Task: estimate the r2SCAN result for HfCoNiSi2 (I-4m2).
Answer: density of states within about 0.2 eV of the Fermi level 0.397 states/eV per atom, spin polarisation near the Fermi level 4.03 % and largest spin moment on one atom 0.841 μB

Task: estimate the PBE+D3(BJ) result for HfSSe (Pm) (-0.5% (001) biaxial strain).
Answer: theoretical smallest direct gap 0.310 eV

Q: What does vdW-DF-cx give for WVS2Se2 (P3m1) (-1% biaxial strain in the (0001) plane)?
A: The density of states within about 0.2 eV of the Fermi level is 0.271 states/eV per atom, the spin polarisation near the Fermi level is -34.69 % and the largest spin moment on one atom is 0.809 μB.

Q: What does PBE give for Cr3FeO6 (R3) (-3% (0001) biaxial strain)?
A: The largest spin moment on one atom is 3.739 μB and the mean in-plane stress, positive in tension is -8.313 GPa.

Experimentally, unstrained VBO3 (R-3c) has a net moment of 0.362 μB/atom (from static magnetisation).
Q: What does SCAN give for calcite-type VBO3 (R-3c) (+1% biaxial strain in the (0001) plane)?
A: The net magnetic moment is 0.4 μB per atom.

Q: What does PET-OMat-S (machine-learned potential) give for In2AlP2As (P3m1)?
A: The elastic constant C44 is 28.46 GPa, the Poisson's ratio (Hill average) is 0.276, the Vickers hardness (empirical estimate) is 4.802 GPa, the longitudinal speed of sound in a polycrystal is 4.897 km/s, the transverse speed of sound in a polycrystal is 2.725 km/s and the elastic Debye temperature is 307.2 K.

Task: estimate the LDA result for a two-dimensional (2D) nanosheet of PbSe (strained -1% along both in-plane axes).
Answer: electron affinity 3.5 eV

Q: What does HSE06 give for NaLaZr2O6 (P4/mmm) (in the unit cell of NaLaTi2O6)?
A: The theoretical band gap is 4.9 eV.

Task: estimate the PBEsol result for a two-dimensional (2D) nanosheet of ordered MoS1.5Se0.5.
Answer: mean electron effective mass 0.52 electron masses

Task: estimate the r²SCAN+rVV10 result for As2CoAlO6 (Pmm2).
Answer: net magnetic moment 0.4 μB per atom

Q: What does PET-OMat-S (machine-learned potential) give for ZrV2TaSi8 (C222)?
A: The shear modulus (Hill average) is 110.4 GPa, the Young's modulus (Hill average) is 269.2 GPa, the Poisson's ratio (Hill average) is 0.219, the longitudinal speed of sound in a polycrystal is 7.277 km/s, the transverse speed of sound in a polycrystal is 4.366 km/s and the elastic Debye temperature is 592.4 K.

Task: estimate the MACE-MPA-0 (machine-learned potential) result for ScTi4AlN2 (P-6m2).
Answer: elastic constant C44 31.01 GPa

Q: What does MACE-MPA-0 (machine-learned potential) give for IrHf2NbO8 (Cmm2)?
A: The bulk modulus is 214 GPa.

Q: What does r2SCAN give for SrSbP (P4/nmm)?
A: The volume is 29 Å³ per atom.

Task: estimate the MACE-MPA-0 (machine-learned potential) result for Pb2ZrTiO6 (Fm-3m) (remark: without LO-TO splitting).
Answer: highest zone-center phonon frequency 780 cm⁻¹

Q: What does PBE give for HfSnGe2O8 (Cmmm)?
A: The mean electron effective mass is 0.25 electron masses.

Q: What does PBEsol+SOC give for a sheet of TaS2?
A: The work function is 5.9 eV.

Task: estimate the PET-OMat-S (machine-learned potential) result for Tl4C3 (R-3m).
Answer: formation energy 1.6 eV per atom

Task: estimate the PBE0 result for TlInClBr (P4mm) (uniaxially strained by +1% along [001]).
Answer: theoretical band gap 3.1 eV

Task: estimate the PBEsol result for ordered PbGe0.25Sn0.75 (Cm).
Answer: density of states within about 0.2 eV of the Fermi level 0.198 states/eV per atom

Q: What does LDA give for PbSi7C4 (P3m1)?
A: The density of states within about 0.4 eV of the Fermi level is 0.185 states/eV per atom.

Q: What does PBEsol give for Sn3SeTe2 (P-3m1) (-2.25% (0001) biaxial strain, out-of-plane dimension fixed)?
A: The mean distance to the nearest neighbour is 3.019 Å, the shortest distance from Te to its first shell of neighbours is 3.086 Å and the longest distance from Te to its first shell of neighbours is 3.090 Å.

Q: What does LDA give for Pb2SnTiO6 (P21/c)?
A: The theoretical smallest direct gap is 1.470 eV.

Task: estimate the HSE06@PBE result for CdPbS2 (R3m).
Answer: theoretical smallest direct gap 2.523 eV

Q: What does r2SCAN give for a two-dimensional (2D) nanosheet of SbGaSe2Te (strained -0.5% along both in-plane axes) (remark: doubtful)?
A: The electron affinity is 4.2 eV.

In the lab, LaAlO3 (Pm-3m) at ambient pressure shows a volume of 11.11 Å³/atom (diffraction).
Q: What does MACE-MPA-0+D3(BJ) (machine-learned potential) give for LaAlO3 (I4/mcm) (at 16 GPa)?
A: The volume is 10 Å³ per atom.

Task: estimate the MACE-MPA-0 (machine-learned potential) result for TaNb2P3 (Fdd2) (+4.5% [010]/[001] shear strain).
Answer: energy relative to the unstrained cell 10.96 meV/atom and shear stress 5.035 GPa

Task: estimate the optB88-vdW result for Hf3Ni2Si3 (Cmcm) (+0.5% (001) biaxial strain).
Answer: density of states within about 0.4 eV of the Fermi level 0.469 states/eV per atom

Task: estimate the HSE06@PBE result for BaHfO2S (P4/mmm) (under an applied pressure of 3 GPa).
Answer: theoretical band gap 3.6 eV

Q: What does HSE06@PBE give for KLaHf2O6 (Amm2)?
A: The theoretical band gap is 5.4 eV.

In the lab, ZnSe (F-43m) shows a bulk modulus of 64 GPa.
Q: What does PET-MAD-S 1.6 (machine-learned potential) give for zinc-blende ZnSe (F-43m)?
A: The bulk modulus is 61 GPa.

Experiment gives SrSi2 (I41/amd) a formation enthalpy of -120.9 kJ/mol (298 K, Knudsen effusion mass spectrometry and weight loss).
Task: estimate the r2SCAN result for SrSi2 (P4332) (remark: doubtful: it includes the strain energy of another functional's geometry).
Answer: formation energy -0.4 eV per atom